Computed values

DFT (PBEsol) predicts that titanium orthosilicate (TiSiO4) in F-43m (started as F-43m) has a V/N of 21 Å3/atom.

DFT (PBEsol) predicts that a sheet of Ti2S3Se (remark: doubtful) has an E_vac − EF of 5.6 eV.

DFT (PBE) predicts that LiMg2 in P63/mmc (+2% uniaxial strain along [0001], other dimensions held) has an energy relative to the unstrained structure of 1.470 meV/atom and a σ (uniaxial, tension positive) of 1.283 GPa.

PET-OMAD-S (machine-learned potential) predicts that YZnPO in R-3m (+1.6% biaxial strain in the (10-10) plane) has an energy relative to the unstrained structure of 4.877 meV/atom and an average in-plane stress (tensile positive) of 2.979 GPa.

vdW-DF-cx gives a two-dimensional (2D) nanosheet of calcium iodide (CaI2) an E_vac − E_CBM of 2.6 eV.

PET-OMat-S (machine-learned potential) predicts that B5Sb3As2 in Imm2 has a VRH shear modulus G of 90.73 GPa, an E_VRH of 211.7 GPa, a ν (Hill average) of 0.167, a calculated Vickers hardness (empirical relation) of 13.70 GPa, a polycrystalline longitudinal sound velocity of 6.304 km/s and a transverse wave speed cT in a polycrystalline solid of 3.987 km/s.

DFT (PBE) gives M'-YTaO4 in P2/c a V/N of 13 Å3/atom. Experimentally, it has a volume of 12.22 Å³/atom (diffraction).

DFT (PBEsol) predicts that SrZn2Ag in P4/mmm (remark: without LO-TO splitting) has a top zone-centre optical mode of 160 cm^-1.

DFT (PBE) gives InGa3Sb4 in Pmm2 (+1.8% shear strain between [001] and [100]) an average nearest-neighbor distance ⟨dNN⟩ of 2.706 Å, a minimum first-shell distance around Ga of 2.681 Å and a distance from Ga to its farthest first-shell neighbor of 2.720 Å.

DFT (r2SCAN) predicts that MnCoAl2 in P4/mmm has an average DOS within approximately ±0.2 eV of the Fermi level of 0.342 states/eV per atom, an average Fermi velocity of 5.012 10⁵ m/s, a spin polarization P close to the Fermi level of -8.41 % and a maximum site-projected spin moment of 2.794 μB.

rev-vdW-DF2 predicts that BN in Fmm2 (+2.4% biaxial strain in the (010) plane) has an energy relative to the unstrained structure of 32.19 meV/atom and an average in-plane stress (tensile positive) of 23.00 GPa.

SevenNet-0 (machine-learned potential) predicts that cubic Laves phase HfMo2 (-0.5% uniaxial strain along [110]) has an energy relative to the unstrained structure of 0.160 meV/atom and a σ (uniaxial, tension positive) of -0.559 GPa.